Computed values

## Rh2CuAl (space group P4/mmm)
DFT-HSE06 results
computed VBM–CBM gap: 0.0 eV

## AlB2N3 (space group #119), +2.25% equibiaxial strain in (110)
HSE12 results
computed VBM–CBM gap: 4.6 eV

## HgLi2GeS2Te2 (space group #5)
DFT-HSE06 results
computed VBM–CBM gap: 1.8 eV

## TeOBr2I2 (space group C2/m)
DFT (LDA) results
computed VBM–CBM gap: 0.0 eV

## ZnY2Ge3 (space group #187)
DFT-HSE06 results
computed VBM–CBM gap: 0.0 eV

## Ir3In (space group Pm-3m), on the lattice of Pt3In
DFT-HSE06 results
computed VBM–CBM gap: 0.0 eV

## Co2ZrLaSi2 (space group #164)
HSE12s+SOC results
computed VBM–CBM gap: 0.0 eV

## beta-SbO2 (space group #15)
DFT-r2SCAN results
computed VBM–CBM gap: 2.8 eV
measured: SbO2 (Pna21): band gap 3.26 eV (powder, UV-vis absorption at room temperature)